Simulation summary

Within LDA, the neutral H interstitial in Al6GaP4As3 [R3m, #160] (simulation box of 42 atoms) is found to have a theoretical energy gap between occupied and unoccupied states of 0.000 eV. Within HSE06, Bi substituting for Se (next to 3 Cd and 1 Zn) in Cd3Zn5S5Se3 [Pm] (1 in 6) is found to have a theoretical energy gap between occupied and unoccupied states of 0.000 eV. A neutral vacancy on the P sublattice (site 1 of 6) in Nb4AsP3 [Pm, #6] (simulation box of 32 atoms) was studied in HSE06, where its theoretical energy gap between occupied and unoccupied states equals 0.000 eV. Within HSE06, a neutral vacancy on the Al sublattice in Ta2AlLaO8 [Cm, #8] (simulation box of 48 atoms) is found to have a theoretical energy gap between occupied and unoccupied states of 2.542 eV, a net spin magnetization integrated over the cell of 1 μ_B and a highest spin moment of any atom of 0.812 μ_B. Within PBEsol, a substitutional Li impurity at the Hg site (next to 2 Se and 2 Te) in Hg4Cd2Se3Te3 [Cm, #8] (1 in every 12 substituted) is found to have a theoretical energy gap between occupied and unoccupied states of 0.000 eV. A neutral vacancy on the Ge sublattice in AgGeAsO5 [C2/c, #15] (simulation box of 32 atoms) was studied in DD-RSH-CAM, where its theoretical energy gap between occupied and unoccupied states equals 3.441 eV, its net spin magnetization integrated over the cell equals 0.000 μ_B and its highest spin moment of any atom equals 0.601 μ_B. Within PBEsol, a neutral Sb-on-As antisite (site 2 of 2) in In6P2As3Sb [P-4m2] (24-atom cell) is found to have a theoretical energy gap between occupied and unoccupied states of 0.000 eV. A substitutional Ag impurity at the Hg site (site 2 of 4) in Hg2BeTe3 [P3m1, #156] (Ag doping level: 25%) was studied in r²SCAN, where its theoretical energy gap between occupied and unoccupied states equals 0.000 eV. A neutral vacancy on the Mg sublattice in Al2MgSe4 [P-42m, #111] (simulation box of 28 atoms) was studied in B1WC, where its theoretical energy gap between occupied and unoccupied states equals 1.410 eV, its net spin magnetization integrated over the cell equals 2 μ_B and its highest spin moment of any atom equals 0.287 μ_B. Within DD-PBE0, a neutral In-on-P antisite defect (next to 1 Al and 3 In) in Al3InP3As [R3m, #160] (simulation box of 32 atoms) is found to have a theoretical energy gap between occupied and unoccupied states of 0.000 eV. When undoped Ga2PAs (alloy, F-43m) is measured, the band gap is 2.0 eV (300 K). Within PBEsol, a neutral vacancy on the Ga sublattice (next to 1 As, 1 Ga and 2 P) in Ga2PAs [P21/m, #11] (simulation box of 32 atoms) is found to have a theoretical energy gap between occupied and unoccupied states of 0.000 eV and a theoretical largest energy gap near the Fermi level of 0.271 eV. Within rVV10, Sb2SeTe2 [P-1, #2] is found to have a theoretical energy gap between occupied and unoccupied states of 0.029 eV. A substitutional vanadium impurity at the Sn site in wurtzite-stannite SnHgAg2Se4 (1 in every 4 substituted) was studied in r²SCAN, where its theoretical energy gap between occupied and unoccupied states equals 0.157 eV. Cr substituting for Mn in MnBiVO5 [P1] (1 in 4) was studied in r²SCAN+rVV10, where its theoretical energy gap between occupied and unoccupied states equals 0.521 eV. A substitutional P impurity at the Se site in W2SeTe3 [P-3m1, #164] (1 in every 8 substituted) was studied in HSE06, where its theoretical energy gap between occupied and unoccupied states equals 0.000 eV. Within HSE06, a substitutional As impurity at the Te site in Hg3Te2Cl2 [I213, #199] (1 in every 8 substituted) is found to have a theoretical energy gap between occupied and unoccupied states of 1.054 eV, a net spin magnetization integrated over the cell of 1 μ_B and a highest spin moment of any atom of 0.263 μ_B.